Calculated properties

Crystal, Space group, Case, experimental value, Method, Remark, Result
intermetallic HfIrPtNi, "Pmmm, #47", -, -, MACE-MPA-0 (machine-learned potential), -, arithmetic mean of the Voigt and Reuss shear moduli 120.5 GPa; Young's modulus E in the Hill approximation 309.1 GPa; VRH Poisson's ratio 0.282; polycrystalline P-wave velocity 4.802 km/s; isotropic aggregate V_S 2.645 km/s; Θ_D (elastic) 355.5 K
CuO, P42/mmc, "-2.4% uniaxial strain along [100], other dimensions held", "unstrained CuO (monoclinic (tenorite), C2/c): highest zone-centre phonon = 625 cm⁻¹ (powder, 300 K, Raman spectroscopy)", WC, without LO-TO splitting, highest Γ-point phonon frequency 560 cm-1
intermetallic Ta3Sn, "Pm-3n, #223", under uniaxial strain of -1% in the [111] direction, unstrained Ta3Sn (Pm-3n): volume = 18.36 Å³/atom (diffraction), PET-OMAD-S (machine-learned potential), -, average volume per atom 18.1 Å^3/atom
lanthanum nitride (LaN), "P63/mmc, #194", -, -, rSCAN, -, density of states within about 0.2 eV of the Fermi energy 0.051 states/eV per atom
ordered Mg0.75Cd0.25Se, "R-3m, #166", -, -, DFT (PBEsol), -, theoretical band gap 0.97 eV
Mn2FeAl3, P4/mmm, +4.5% shear strain between [001] and [110], -, DFT (PBEsol), -, average nearest-neighbor distance 2.435 Å; shortest center-to-vertex distance in the Al coordination polyhedron 2.388 Å; longest Al bond length in the first coordination shell 3.169 Å
In5GaP4As2, P3m1, -, -, r²SCAN+rVV10, -, average electron effective mass 0.07 m₀
HfNb2Mo, P4/mmm, +3% shear strain between [001] and [100], -, DFT (PBEsol), -, lowest zone-center optical phonon frequency (negative if imaginary) 104.7 cm-1
aluminum copper germanide (Al2Cu3Ge), "R-3m, #166", -, -, DFT (PBEsol), -, formation energy from the elements -0.01 eV per atom
intermetallic In3IrAu2, "P4/mmm, #123", -, -, DFT (PBEsol), -, average volume per atom 18.5 Å^3/atom
Sn2WSSe5, "P3m1, #156", -, -, r²SCAN+rVV10, -, density of states within about 0.2 eV of the Fermi energy 0.193 states/eV per atom
intermetallic ZrCoPtZn, "F-43m, #216", constrained to the ZrCoNiZn lattice, -, r2SCAN meta-GGA, without LO-TO splitting, highest Γ-point phonon frequency 264 cm-1
MnBa2O2Cl2, "I4/mmm, #139", -, -, HSE06 hybrid DFT, not the ground state, total magnetic moment per atom 0.71 Bohr magnetons per atom
Pd2Ni, I4/mmm, +2% uniaxial strain along [001], -, HSE06 hybrid DFT, -, theoretical band gap 0.00 eV
titanium platinum silicide (TiPtSi), "P63mc, #186", constrained to the TiCoSi lattice, -, HSE06 hybrid DFT, -, density of states within about 0.2 eV of the Fermi energy 0.260 states/eV per atom
In2Zn2PtPdTi2, "P-4m2, #115", -, -, HSE06 hybrid DFT, -, lowest zone-center optical phonon frequency (negative if imaginary) -27.41 cm-1
Si4GeSn3, R3m, +2% biaxial strain in the (0001) plane, -, DFT-LDA, -, density of states within about 0.2 eV of the Fermi energy 0.150 states/eV per atom
Al6As5Sb, "P3m1, #156", (0001)-plane biaxial strain: +1.5%, -, DFT (PBEsol), without LO-TO splitting, highest Γ-point phonon frequency 374 cm-1
intermetallic Co3Ni, "Pm-3m, #221", at a pressure of 6 GPa, -, PET-OMat-S (machine-learned potential), without LO-TO splitting, highest Γ-point phonon frequency 275 cm-1
ZrSi3C4, R3m, -, -, r²SCAN+rVV10, -, theoretical E_g (direct) 1.312 eV
ordered Li3Sb0.5As0.5, "P-3m1, #164", "SL with (m, n) = (2, 2)", -, PET-OMAD-S (machine-learned potential), -, arithmetic mean of the Voigt and Reuss shear moduli 26.01 GPa; Young's modulus E in the Hill approximation 61.01 GPa; VRH Poisson's ratio 0.173; polycrystalline P-wave velocity 4.827 km/s; isotropic aggregate V_S 3.036 km/s; Θ_D (elastic) 383.0 K
C16 NiZr2, -, under uniaxial strain of +2.25% in the [110] direction, -, r2SCAN meta-GGA, -, lowest zone-center optical phonon frequency (negative if imaginary) 121.7 cm-1
OsGa3, P42/mnm, -2.4% biaxial strain in the (001) plane, -, r2SCAN meta-GGA, -, unit cell dimension a 6.328 Å; lattice parameter c 6.954 Å; density ρ 9.527 g/cm^3; average nearest-neighbor distance 2.422 Å; shortest center-to-vertex distance in the Os coordination polyhedron 2.375 Å; longest Os bond length in the first coordination shell 2.881 Å
ordered Al0.5Ga0.5Te, "P4/mmm, #123", -, -, DFT (PBEsol), -, density of states within about 0.4 eV of the Fermi energy 0.357 states/eV per atom; highest Gamma-point phonon wavenumber of the calculated cell 169.9 cm-1
HgAgCuSiSeTe3, "P1, #1", -, -, PET-OMAD-S (machine-learned potential), -, formation energy from the elements -0.10 eV per atom
Ga2SbB2P5, "Cm, #8", -, -, DFT (PBEsol), -, average volume per atom 18.9 Å^3/atom
ordered MgS0.5Se0.5, "I-42d, #122", -, -, r2SCAN meta-GGA, -, relative total energy (R-3m phase taken as zero) 0.94 meV/atom
LaRh2PtB, P4/mmm, -, -, r2SCAN meta-GGA, -, formation energy from the elements -0.81 eV per atom
In2Al2P3As, R3m, +1.5% biaxial strain in the (0001) plane, -, HSE06 hybrid DFT, without LO-TO splitting, highest Γ-point phonon frequency 440 cm-1
La6Zn4AlSn, I4/mmm, -, -, r²SCAN+SOC, -, formation energy from the elements -0.42 eV per atom
CaRb2Cl2I2, "I4/mmm, #139", at a pressure of 3 GPa, -, r2SCAN meta-GGA, without LO-TO splitting, highest Γ-point phonon frequency 352 cm-1
Hf3S2Se3Te, "Cm, #8", -, -, HSE06+D3(BJ), -, theoretical band gap 0.65 eV